DFT results

Within DFT (r2SCAN), beta-Ge3N4 [P63/m] (+1.6% uniaxial strain along [0001]) is found to have a calculated minimum vertical band gap of 2.605 eV.

Within DFT (PBE), LaNi2P2 [I4/mmm] (-1% uniaxial strain along [110]) is found to have an average lateral strain of 0.339 %.

MnFe₂Pt [Pmm2] (+3% equibiaxial strain in (100)) was studied in DFT (PBE), where its V/N equals 13.5 Å^3/atom.

ZrRe2 [P63/mmc] was studied in DFT (PBE), where its mean density of states in a window of roughly ±0.4 eV centred on EF equals 0.946 states/eV per atom.

B2 MgAu [Pm3̄m] (+1.5% equibiaxial strain in (111)) was studied in EAM (force field), where its V/N equals 19.5 Å^3/atom. Experiment gives unstrained MgAu (Pm-3m) a volume of 17.48 Å³/atom (diffraction).

Ni₄AgAuSn₂ [P4/mmm] was studied in LAK, where its mean density of states in a window of roughly ±0.2 eV centred on EF equals 0.507 states/eV per atom.

BiIn2GaO6 [R3] was studied in DFT (LDA), where its directionally averaged hole effective mass (harmonic mean) equals 1.866 m0.

InGaAsSb [R3m] (+2% equibiaxial strain in (101̄0)) was studied in optB88-vdW, where its V/N equals 31.3 Å^3/atom.

SnWO₅ [Pmn2₁] (-3% equibiaxial strain in (001)) was studied in DFT (PBE), where its conduction-band effective mass equals 0.44 m0.

B2 ErZn [Pm-3m] was studied in revPBE, where its magnetic moment equals 1.19 Bohr magnetons per atom.

Within PET-OMAD-S+D3(BJ) (machine-learned potential), CuAlCl4 [P2/m] is found to have a V/N of 19.3 Å^3/atom. In the lab, CuAlCl4 (Pna21) shows a volume of 25.06 Å³/atom (293 K, diffraction).

Within DFT (PBEsol), a sheet of HfTi3Se6S2 is found to have an average nearest-neighbor distance of 2.500 Å, a separation of the outermost nuclei along the surface normal of 3.181 Å, a unit cell dimension a of 7.009 Å, a b of 12.14 Å and a mean bond length between the Ti site and its 6 nearest neighbours of 2.519 Å.

Within LAK, CaCu5-type LaCu₅ [P6/mmm] is found to have a V/N of 16.6 Å^3/atom.

Within MACE-MPA-0 (machine-learned potential), rock-salt InP [Fm3̄m] is found to have a V/N of 21.1 Å^3/atom. When InP (F-43m) is measured, the volume is 25.41 Å³/atom (diffraction).

tetragonal PbTiO₃ (+1% equibiaxial strain in (001)) was studied in DFT (PBE), where its strain perpendicular to the (001) plane equals -2.199 %.

NaHgP [P4/nmm] was studied in DFT (LDA), where its calculated band gap Eg equals 0.00 eV.

Cd₂Zn₂Se₂TeS [P3m1] was studied in DFT (PBEsol), where its lowest zone-center optical phonon frequency (negative if imaginary) equals 27.46 1/cm.

Within DFT (PBEsol), a 2D slab of Sb₂SeTe₂ (+0.8% equibiaxial in-plane strain) is found to have a calculated minimum vertical band gap of 0.827 eV.

MoCo₂Si [Fm3̄m] (same cell size and shape as CrCo₂Si) was studied in AM05, where its calculated band gap Eg equals 0.00 eV.

TaSbO₅ [Amm2] was studied in mBJ, where its directionally averaged hole effective mass (harmonic mean) equals 2.634 m0.

Te₂SiO₆ [P2₁/c] was studied in DFT (LDA), where its volumetric mass density equals 5.383 g/cm3, its average nearest-neighbor distance equals 1.804 Å, its unit cell dimension a equals 5.036 Å, its b equals 6.630 Å, its c-axis length equals 8.506 Å and its conventional unit cell angle β equals 124.5 °.

Within PET-OMat-S (machine-learned potential), YScInN₃ [P3m1] ([112̄0]–[0001] shear strain: +2.4%) (remark: without LO-TO splitting) is found to have a highest-frequency Γ mode without LO–TO splitting of 575 1/cm.

HfZr₂TiSe₈ [R3m] (at 4 GPa) was studied in MACE-MPA-0 (machine-learned potential), where its V/N equals 20.6 Å^3/atom.

A 2D slab of CoBrCl was studied in DFT (PBEsol), where its work function Φ equals 5.81 eV.